Simulation summary

formula & space group & system & functional & remark & result & measured \\
\hline
Li2CeP2 & P-3m1 & - & r²SCAN & - & volume per atom 19.9 Å3/atom & - \\
ThOBr2 & P63/mmc & - & r²SCAN & - & crystal density 6.42 g cm⁻³; energy relative to competing phases -31 meV per atom; atomization energy per atom 5.71 eV/atom & - \\
RbScSi & P4/nmm & temperature: 300 & self-consistent phonons (a learned potential corrected by PBEsol, on DFT's structure as the potential relaxed it when warm) & - & static frequency of the softest superlattice mode at 300 K from SCPH using an interatomic potential corrected to PBEsol 30 1/cm; static frequency of the softest cell-doubling phonon at 300 K (SCPH, PBEsol-corrected potential) 30 1/cm; lowest optical phonon frequency at Γ in the static limit at 300 K from SCPH with a PBEsol-corrected interatomic potential 63 1/cm; anharmonicity measure σ at 300 K (SCPH, PBEsol-corrected potential) 0.23; V(300 K) from SCPH with a PBEsol-corrected MLIP 31.25 Å3/atom; F_vib(300 K) from SCPH with a PBEsol-corrected MLIP -34.1 meV per atom & - \\
Ba3Sr & P6_3/mmc & - & PBEsol & - & electron-phonon-coupling-weighted log-average phonon energy 5.2 meV; product λ⟨ω²⟩ of EPC constant and mean square phonon frequency 17 meV² & - \\
KAg2SbS4 & I-42m & - & r2SCAN+rVV10 & - & wavenumber of the softest optical phonon -10 1/cm; max. Gamma-point phonon frequency (incl. LO/TO splitting) 391 1/cm & - \\
NaSrAu4 & Imm2 & - & PBEsol & - & electron-phonon-coupling-weighted log-average phonon energy 6.6 meV; product λ⟨ω²⟩ of EPC constant and mean square phonon frequency 24 meV² & - \\
RbIrTe2 & R-3m & temperature: 300 & self-consistent phonons (a learned potential corrected by r2SCAN+rVV10, on DFT's structure as the potential relaxed it when warm) & - & lowest static mode wavenumber in the superlattice at 300 K from SCPH using an r2SCAN-corrected machine-learned force field 26 1/cm; static frequency of the softest cell-doubling mode at 300 K (SCPH, r2SCAN-corrected potential) 26 1/cm; static-limit frequency of the softest q = 0 optical phonon at 300 K from SCPH with a machine-learned force field corrected to r²SCAN 64 1/cm; static frequency of the lowest zone-center optical phonon, if polar, at 300 K (SCPH, r2SCAN-corrected potential) 64 1/cm; anharmonicity score σ^A at 300 K from SCPH using an r2SCAN+rVV10-corrected MLIP 0.19; SCPH atomic volume at 300 K using an r2SCAN-corrected potential 29.22 Å3/atom & - \\
Hg3S2F2 & I2_13 & - & r2SCAN+rVV10 & - & volume per atom 18.9 Å3/atom & volume 19.26 Å³/atom (diffraction) \\
Hg2AuNbF6 & P312 & - & vdW-DF3-opt2 & - & volume per atom 15.9 Å3/atom & - \\
La2MnRhO6 & C2/m & - & HSE06 & - & computed E_g^dir 1.60 eV & - \\
Lu2OH2I2 & R3m & - & r2SCAN with spin-orbit coupling & - & valence-band-edge valley splitting calculated with r²SCAN 0.000 meV & - \\
CaSnSe2 & R-3m & - & r²SCAN & - & magnetic moment per atom 0.00 μ_B/atom & - \\
RbPtP & P2_13 & - & r²SCAN & - & electrical resistivity due to phonon scattering at 300 K in the direction of highest conductivity, calculated with r²SCAN 40.71 μΩ·cm; resistivity ratio of the least conductive to the most conductive direction at the r2SCAN level 1; phonon-limited resistivity at 77 K from the Ziman formula (r2SCAN) 5.27 μΩ·cm; temperature coefficient of the phonon-limited resistivity at 300 K 0.39 % per K; electron transport lifetime τ_tr at 300 K (Drude model, r2SCAN) 18.5 fs; intraband plasma energy at the r2SCAN level 2.55 eV & - \\
CsTa(BO3)2 & R-3m & - & r²SCAN & - & magnetic moment per atom 0.00 μ_B/atom & - \\
Cs3(PF6)2I & R-3c & - & r²SCAN & - & volume per atom 21.8 Å3/atom & - \\
Ba4HgSn6 & P-6m2 & - & r2SCAN+rVV10 & - & crystal density 6.13 g cm⁻³; energy relative to competing phases 42 meV per atom; atomization energy per atom 3.47 eV/atom; DOS(E_F) 0.39 per eV per atom & - \\
AcBiI & Cmcm & - & vdW-DF3-opt2 & - & formation enthalpy -1.16 eV/atom & - \\
LiRhS2 & P-3m1 & temperature: 300, bands: hse06, carriers: holes, doping: 19 & perturbation theory (r2SCAN) & - & high-frequency dielectric constant ε_∞ used in the AMSET calculation 11.7 & - \\
cubic antiperovskite Mg3AsN & - & - & r²SCAN & - & CBM effective mass 0.33 mₑ & - \\
LiBeN & P2_1/c & - & r²SCAN & - & formation enthalpy -0.95 eV/atom & - \\
SnGeO3 & R-3 & - & r2SCAN+rVV10 & - & m_h* along the heaviest direction 0.65 mₑ; VB1–VB2 splitting at the VBM 2.45 eV; minimum energy separation to the next conduction band for states near the CBM 1.14 eV; smallest separation ΔE_min to the next band for near-edge hole states 2.28 eV & - \\
CaMoN2 & P6_3/mmc & - & r²SCAN & without LO-TO splitting & highest phonon wavenumber at q = 0 (without LO–TO splitting) 776 1/cm & - \\
VMnCo3Sn & P3m1 & - & r²SCAN & - & crystal density 8.65 g cm⁻³; energy relative to competing phases -10 meV per atom; atomization energy per atom 4.37 eV/atom; DOS(E_F) 0.30 per eV per atom & - \\
CaGeB & P-6m2 & - & r²SCAN & - & computed energy gap 0.00 eV & - \\